Calculated properties

* rhombohedral LaAlO3 [R-3c], Ca on La's site next to a vacancy of Al: HSE06 (remark: the host may rearrange around Ca_La–v_Al(0); a level of Ca_La–v_Al may be missing) metastable transition level above valence band (0/-1) 1.52 eV, metastable transition level below conduction band (0/-1) 3.95 eV
* rucklidgeite (PbBi2Te4) [R-3m], holes: HSE06+SOC Seebeck coefficient at 600 K (doping 1e+21 per cm³) 73 μV/K
* hexagonal Hf₂Co₃Ga [P6₃/mmc]: r2SCAN slowest magnon speed 16 km/s
* rhombohedral CrVO₃ [R3̄]: r²SCAN+SOC magnetic anisotropy constant -0.58 MJ/m³, magnetic anisotropy energy -0.089 meV per magnetic atom
* chalcopyrite CuInS2 [I-42d]: GW (G0W0@r²SCAN) calculated least direct gap 0.99 eV, calculated band gap with spin-orbit coupling 0.96 eV, calculated least direct gap with spin-orbit coupling 0.96 eV [measured: band gap 1.55 eV (chalcopyrite, single crystal, optical absorption), band gap 1.53 eV (bulk)]
* Ti(112̄0)/1L-GeSe: r²SCAN+rVV10 (remark: the sheet didn't stay whole) spacing 0.903 Å
* a-Sb₃₄Se₃₇S₂₉: r2SCAN static dielectric constant 18.405
* monoclinic aluminum niobate, niobium self-interstitial: r²SCAN with HSE06 band edges transition level above valence band (+5/+4) 2.03 eV, transition level below conduction band (+5/+4) 2.65 eV, transition level above valence band (+4/+3) 2.19 eV, transition level below conduction band (+4/+3) 2.48 eV, transition level above valence band (+3/+2) 2.90 eV, transition level below conduction band (+3/+2) 1.78 eV
* tetragonal CrMn₂CoN [P4/mmm]: r2SCAN quadrupole coupling size (Mn) 52.5 MHz, highest NQR line (Mn) 15.7 MHz, field gradient Vzz (Co) -3.36 ×10²¹ V/m², field gradient's asymmetry (Co) 0.00, quadrupole coupling size (Co) 34.2 MHz, highest NQR line (Co) 7.32 MHz
* orthorhombic MoCr₂Si₆ [C222]: HSE06+SOC undoped conductivity over relaxation time (600 K) 0.00019 ×10¹⁸ per Ω m s, undoped conductivity over relaxation time (900 K) 0.013 ×10¹⁸ per Ω m s
* monoclinic K₂PaNpSe₄ [P2/m]: r²SCAN+rVV10 electrons per atom (filled shells, K 3p) 6.0, band centre from the Fermi level (filled shells, K 3p) -15.30 eV, electrons per atom (filled shells, Pa 6d) 2.4, electrons per atom (filled shells, Pa 5f) 1.8, band centre from the Fermi level (filled shells, Pa 5f) -1.05 eV, electrons per atom (filled shells, Np 6d) 2.0
* cubic Tl₂SnCl₆ (thallium hexachlorostannate) [Fm3̄m], positive charge carriers (holes): HSE06+SOC Seebeck coefficient at 300 K (doping 1e+18 per cm³) 605 μV/K, Seebeck coefficient at 300 K (doping 1e+19 per cm³) 408 μV/K, Seebeck coefficient at 300 K (doping 1e+20 per cm³) 217 μV/K, Seebeck coefficient at 300 K (doping 1e+21 per cm³) 70 μV/K
* R-3m Bi(01-12) on I-42d SiO2(101): r²SCAN+rVV10 (remark: this method failed a lab check: work of separation) work of separation 0.19 J/m²
* monoclinic C₁₀H₁₀N₂NiS₈ [P2₁/c]: r²SCAN+rVV10 shifted to the HSE06 gap direct absorption at 589 nm 3.5 per μm
* monoclinic CdTcO₄Br [C2/m]: r²SCAN shifted to the HSE06 gap onset of direct absorption at 10 per μm 4.53 eV
* tetragonal Be₂SnSiAs₄ [I4̄], hydrogen interstitial: HSE06 transition level above valence band (+1/-1) 0.76 eV, transition level below conduction band (+1/-1) 0.55 eV
* tetragonal Rh₂AuZn₃ [P4/mmm]: r2SCAN field gradient Vzz (Au) -19.2 ×10²¹ V/m², field gradient's asymmetry (Au) 0.00, quadrupole coupling size (Au) 253 MHz, highest NQR line (Au) 127 MHz
* triclinic Sb₃SeS₃ [P1̄]: HSE06+SOC undoped Seebeck coefficient with scattering by density of states (600 K) -9 μV/K
* BaAu₂P₄(001) grown on cubic ZnS(110): r²SCAN+rVV10 work of separation 0.77 J/m², interface dipole -0.64 eV
* Bi₂Te₂Se(0001)/MoO₃(100) stack: r²SCAN+rVV10 with HSE06 band edges (remark: this method missed its lab check) conduction offset (film less substrate) 0.02 eV
* film of NbP(001) on MgCN₂(011̄2): r²SCAN+rVV10 with HSE06 band edges (remark: this method failed a lab check: a barrier's change between two metals on one substrate) electron barrier 3.12 eV, hole barrier 1.90 eV
* cubic HfMnZn₄ [F4̄3m]: r²SCAN+SOC orbital moments (spins along [1 −1 1], Hf) -0.070 μB, orbital moments (spins along [1 −1 1], Mn) 0.003 μB, orbital moments (spins along [110], Hf) -0.024 μB
* monoclinic KAuCl₄ (potassium tetrachloroaurate(III)) [P2₁/c], n-type carriers: HSE06+SOC Seebeck coefficient at 600 K (doping 1e+21 per cm³) -90 μV/K
* orthorhombic BaLaAuTeSe₂ [Cmcm]: r²SCAN+SOC undoped conductivity over relaxation time (a, 600 K) 2.1e-05 ×10¹⁸ per Ω m s, undoped conductivity over relaxation time (b, 600 K) 3.1e-06 ×10¹⁸ per Ω m s, undoped conductivity over relaxation time (c, 600 K) 8.7e-06 ×10¹⁸ per Ω m s
* cubic Ba₂CeNpO₆ [Fm3̄m]: r2SCAN site moments (Ce) 0.09 μB, site moments (Np) 2.50 μB
* monoclinic AuIn₂ [C2/m], 197Au Mössbauer parameters: r2SCAN quadrupole splitting (Au) -1.08 mm/s, field gradient Vzz (Au) -9.45 ×10²¹ V/m², field gradient's asymmetry (Au) 0.68
* Ni2Pt2Cu [Immm]: r²SCAN+SOC orbital moments (spins along a, Ni) 0.011 μB, orbital moments (spins along a, Cu) -0.014 μB, orbital moments (spins along c, Ni) 0.041 μB, orbital moments (spins along c, Pt) 0.082 μB, orbital moments (spins along c, Cu) -0.008 μB
* monoclinic CoPtTe₄ [P2/m]: r²SCAN+rVV10 field gradient Vzz (Pt) 7.39 ×10²¹ V/m², field gradient's asymmetry (Pt) 0.50
* monoclinic Sr₆AgAu₂N [P2₁/c], 197Au Mössbauer parameters: r2SCAN quadrupole splitting (Au) 0.99 mm/s, field gradient Vzz (Au) 8.57 ×10²¹ V/m², field gradient's asymmetry (Au) 0.74
* tetragonal Fe₅Pt [P4/mmm]: r²SCAN+SOC orbital moments (spins along c, Pt) 0.110 μB, orbital moments (spins along a, Pt) 0.124 μB
* orthorhombic PrNiO₃ [Pnma]: r2SCAN spin wave stiffness 463 meV Å², exchange stiffness 3.3 pJ/m
* rhombohedral BaF₃ [R3̄m]: r²SCAN shifted to the HSE06 gap Abbe number 3.6